RPA@r²SCAN run on Pt5Ta [P-62m] finished: energy of formation = -0.52 eV per atom
DFT-PBEsol run on Cd2Co2AuRhTa2 [P-4m2], (110) in-plane biaxial strain of +3%, no out-of-plane cell relaxation finished: net moment = 0.14 μB per atom
PBEsol+SOC run on MgTaCo4Ga2 [P4/mmm] finished: density of states within about 0.2 eV of the Fermi level = 0.635 states/eV per atom, largest spin moment on one atom = 0.311 μB, largest orbital moment on one atom, in size = 0.014 μB
DFT (r2SCAN) run on RbNaPb2P2 [P3m1] finished: hole mass (harmonic mean over directions) = 0.471 m_e
SCAN run on SnPb2SSe2 [P-3m1] (remark: doubtful: it includes the strain energy of another functional's geometry) finished: energy of formation = -0.50 eV per atom
DFT (r2SCAN) run on Pt7W [Fm-3m] finished: Poisson's ratio (Hill average) = 0.377, longitudinal speed of sound in a polycrystal = 4.301 km/s, transverse speed of sound in a polycrystal = 1.910 km/s, elastic Debye temperature = 258.5 K
r²SCAN+D3(BJ) run on VHfSe2Te2 [Cm] finished: density = 6.932 g/cm³, mean distance to the nearest neighbour = 2.633 Å, lattice constant a = 14.41 Å, lattice constant b = 3.669 Å, lattice constant c = 6.493 Å, β of the conventional cell = 116.3 °
rev-vdW-DF2 run on 2H-tungsten(IV) telluride, under 1 GPa finished: mean electron mass = 0.40 electron masses
DFT-PBEsol run on AuNi4Mn [P-1] (remark: not the ground state) finished: density of states within about 0.4 eV of the Fermi level = 1.528 states/eV per atom, highest zone-centre vibration of the computed cell = 274.0 cm⁻¹, largest spin moment on one atom = 3.169 μB
PBE0 run on HgK2SiTe4 [I-42m], uniaxially strained by +1.5% along [001], zero transverse strain finished: calculated band gap = 2.28 eV
DFT-PBEsol run on Zr3TiCo4Ge4 [Pm], +0.8% uniaxial strain along [100] finished: volume = 14.7 Å³ per atom
DFT (r2SCAN) run on SnAlFe6C2 [Fm-3m] finished: density = 7.388 g/cm³, mean distance to the nearest neighbour = 2.080 Å, lattice constant a = 7.685 Å, mean distance from the Fe site to its 2 nearest neighbours = 1.921 Å
DFT (r2SCAN) run on Y2RePt3Si4 [P-4m2], +4.5% biaxial strain in the (001) plane finished: density of states within about 0.2 eV of the Fermi level = 0.369 states/eV per atom, energy relative to the unstrained cell = 52.94 meV/atom, mean in-plane stress, positive in tension = 10.65 GPa
DFT (r2SCAN) run on HgN2 [C2/m] finished: mean electron mass = 0.21 electron masses
SevenNet-l3i5 (machine-learned potential) run on Cu4RuTa [F-43m] finished: shear modulus (Hill average) = 43.20 GPa, Young's modulus (Hill average) = 122.6 GPa, elastic constant C11 = 346.0 GPa, elastic constant C12 = 207.7 GPa, elastic constant C44 = 31.23 GPa, Poisson's ratio (Hill average) = 0.419
SCAN run on BiSn2SbS5 [Cmc2_1] (remark: doubtful: it includes the strain energy of another functional's geometry) finished: energy of formation = -0.27 eV per atom
DFT (r2SCAN) run on LuBaO6I [P312] finished: mean electron mass = 0.58 electron masses
PET-OMAD-S (machine-learned potential) run on In4GaScP6 [Pmm2] finished: lowest optical phonon at the zone centre (negative if imaginary) = 40.72 cm⁻¹
r²SCAN+D3(BJ)-ATM run on ScAuIn5 [P4/mmm], -3% uniaxial strain along [001] finished: density of states within about 0.2 eV of the Fermi level = 0.419 states/eV per atom, energy relative to the unstrained cell = 4.813 meV/atom, uniaxial stress, positive in tension = -2.358 GPa
DFT-PBEsol run on CoK5SeO2 [P4/mmm] finished: energy of formation = -1.10 eV per atom
RS-DDH+SOC run on Li4Sn2S5O [Cm] finished: calculated smallest direct gap = 2.456 eV
DFT (r2SCAN) run on corundum-type Ta2Mg4O9 [P-3c1], under 6 GPa finished: volume = 10.4 Å³ per atom [experimental value: Ta2Mg4O9 (P-3c1) at ambient pressure: volume = 10.82 Å³/atom (diffraction)]
DFT (r2SCAN) run on RuCeSbO [P4/nmm], in the CeRuAsO lattice finished: bulk modulus = 129 GPa
vdW-DF2 run on AgNpCsS3 [Cmcm], under biaxial strain of +3.6% in the (001) plane finished: net moment = 0.50 μB per atom
vdW-DF-cx run on TaP [I41md] finished: volume = 15.7 Å³ per atom
WC run on Fe2Ni9Si [P4/mmm] finished: density of states within about 0.4 eV of the Fermi level = 0.852 states/eV per atom, spin polarisation near the Fermi level = -41.38 %, largest spin moment on one atom = 2.873 μB
DFT (r2SCAN) run on Ti3Sn2N5 [C2/m], -2% biaxial strain in the (010) plane finished: longest distance from Sn to its first shell of neighbours = 2.310 Å, strain normal to the (010) plane = 0.677 %
DFT-PBEsol run on Nb2TaN3 [R32] finished: energy of formation = -1.33 eV per atom
WC run on B-type yttrium sesquioxide, under 20 GPa finished: calculated smallest direct gap = 4.341 eV [experimental value: Y2O3 (bixbyite, Ia-3) at ambient pressure: band gap = 5.5 eV]
SOGGA11 run on Pt2Co3 [P-3m1], under biaxial strain of -1.5% in the (0001) plane finished: calculated band gap = 0.00 eV
DFT (r2SCAN) run on Si5C2Ge3 [R3m], [11-20], [1-100] shear strain component = +4.5% finished: mean distance to the nearest neighbour = 2.089 Å, shortest distance from C to its first shell of neighbours = 1.901 Å, longest distance from C to its first shell of neighbours = 2.207 Å
DFT (LDA) run on TiZrVTe6 [Cm], +1.6% biaxial strain in the (001) plane finished: net moment = 0.16 μB per atom